Computed values

At the LDA level, GeSi3 in Cm (uniaxial strain ∥ [100]: +1%) shows a me* of 0.27 m0.

At the PBE0@PBE level, ZrCl4 in P2/c (uniaxial strain ∥ [010]: -1.5%) shows a calculated bandgap of 5.88 eV.

According to PET-OMAD-S (machine-learned potential), Ge5C7 in P3m1 (remark: without LO-TO splitting) has a top zone-centre optical mode of 1140 1/cm.

At the vdW-DF-cx level, InVCSn in P3m1 (at 0.5 GPa) shows an electronic density of states near the Fermi level (within about 0.2 eV) of 0.667 states/eV per atom, an average band velocity magnitude at EF of 2.856 10⁵ m/s, a spin polarization P close to the Fermi level of 38.54 % and a largest local spin magnetic moment μ_spin of 0.649 μ_B.

According to GGA-PBE, Li2TaNbO6 in P4/m has an a-axis lattice constant of 5.420 Å, a unit cell dimension c of 3.940 Å, a mass density of 5.506 g/cm^3 and a ⟨dNN⟩ of 2.064 Å.

As measured, unstrained InPS4 (I-4) has a band gap of 3.44 eV. At the PBE0@PBE level, InPS4 in I-4 (uniaxial strain ∥ [001]: +1.5%) shows a calculated smallest direct gap of 4.274 eV.

At the GGA-PBE level, Fe4Al13Si4 in F-43m shows a total magnetic moment per atom of 0.00 Bohr magnetons per atom.

When AuSb2 (Pa-3) is measured, the volume is 24.60 Å³/atom (diffraction). According to r²SCAN, pyrite-type AuSb2 has a volume per atom of 25.5 Å³ per atom.